DFT results

rhombohedral Cs$_2$NaAu$_3$As$_2$ [R$\bar{3}$m] was studied in r²SCAN+rVV10, where its E$_{form}$ equals -0.5 eV per atom. monoclinic B$_{12}$O$_{17}$Cl$_2$ [C2] was studied in r²SCAN+rVV10, where its E$_{form}$ equals -2.4 eV per atom. Within r2SCAN, Mo2NiOsP2 [P-62m] is found to have an E$_{form}$ of -0.5 eV per atom. cubic YScAl$_4$ [F$\bar{4}$3m] was studied in PBEsol, where its E$_{form}$ equals -0.5 eV per atom. Mg2P3Br [C2/c] was studied in r²SCANh, where its E$_{form}$ equals -0.8 eV per atom. Within r2SCAN, Sc2Al [I4/mmm] is found to have an E$_{form}$ of -0.3 eV per atom. Within PBE, hexagonal beryllium oxide [P6$_3$/mmc] (spin-restricted) is found to have an E$_{form}$ of -2.6 eV per atom. Measurements on BeO (hexagonal, P63mc) find a formation enthalpy of -610.9 kJ/mol (293 K). Within r2SCAN, cubic CoPd [Pm$\bar{3}$m] is found to have an E$_{form}$ of 0.1 eV per atom. tetragonal GdCr$_2$Si$_2$C [P4/mmm] was studied in r2SCAN, where its E$_{form}$ equals -0.4 eV per atom. orthorhombic Cs$_4$I$_3$Cl [Pmmm] was studied in r²SCAN+rVV10, where its E$_{form}$ equals -1.9 eV per atom. tetragonal IrZnGa$_2$ [P4$_2$/mnm] (spin-restricted) was studied in PBE, where its E$_{form}$ equals -0.4 eV per atom. monoclinic Ni$_2$FeCl$_7$ [C2/m] was studied in r²SCAN+rVV10, where its E$_{form}$ equals -1.1 eV per atom. Within r2SCAN, LiTlSr2O4 [I4/mmm] is found to have an E$_{form}$ of -2.0 eV per atom. orthorhombic sodium tungstate [Fddd] was studied in PBE, where its E$_{form}$ equals -2.1 eV per atom. When Na2WO4 (Fd-3m) is measured, the formation enthalpy is -1545 kJ/mol, or -2.287 eV/atom (reaction calorimetry). Fe2GaAl [Fm-3m] was studied in PBEsol, where its E$_{form}$ equals -0.2 eV per atom. SrZnSi2O6 [C2/c] was studied in PBE, where its E$_{form}$ equals -2.6 eV per atom. Within HSE06, KNaSmNbO5 [P4/nmm] is found to have an E$_{form}$ of -2.8 eV per atom. Within r²SCAN+rVV10, elpasolite Cs$_2$NaCeBr$_6$ is found to have an E$_{form}$ of -2.1 eV per atom. Within r²SCAN+U+rVV10, monoclinic KNiCrF$_6$ [P2/m] is found to have an E$_{form}$ of -2.8 eV per atom. monoclinic Sr$_2$BC$_2$N$_2$(CN) [Cm] was studied in HSE06, where its E$_{form}$ equals -0.3 eV per atom. cubic Rb$_2$NaAuF$_6$ [Fm$\bar{3}$m] was studied in r2SCAN, where its E$_{form}$ equals -2.3 eV per atom. orthorhombic ScAlSi [Cmcm] (spin-restricted) was studied in r2SCAN, where its E$_{form}$ equals -0.5 eV per atom. cubic MnPdSn [F$\bar{4}$3m] was studied in r2SCAN, where its E$_{form}$ equals -0.4 eV per atom. Within r²SCAN+D4, triclinic Hg$_3$ZnCl$_4$ [P$\bar{1}$] is found to have an E$_{form}$ of -0.9 eV per atom. monoclinic Ca$_2$FeNbO$_6$ [P2$_1$/c] was studied in r²SCAN+U, where its E$_{form}$ equals -2.9 eV per atom. Within PBE, monoclinic Rb$_2$CuAlCl$_6$ [C2] is found to have an E$_{form}$ of -1.6 eV per atom. Within vdW-DF3-opt2, rhombohedral lanthanum oxybromide [R$\bar{3}$m] is found to have an E$_{form}$ of -3.0 eV per atom. rhombohedral Pt$_4$Si$_3$P$_2$S$_3$ [R3] was studied in HSE06, where its E$_{form}$ equals -0.8 eV per atom. Within r2SCAN, tetragonal ThSbN [I4$_1$/amd] is found to have an E$_{form}$ of -1.4 eV per atom. Within HSE06, monoclinic MgHf$_2$O$_5$ [C2/m] is found to have an E$_{form}$ of -3.3 eV per atom. Within r2SCAN, monoclinic KB$_2$PO$_6$ [P2$_1$] is found to have an E$_{form}$ of -2.5 eV per atom. Within r²SCAN+U, tetragonal BaLaCr$_2$O$_6$ [P4/mmm] is found to have an E$_{form}$ of -2.9 eV per atom.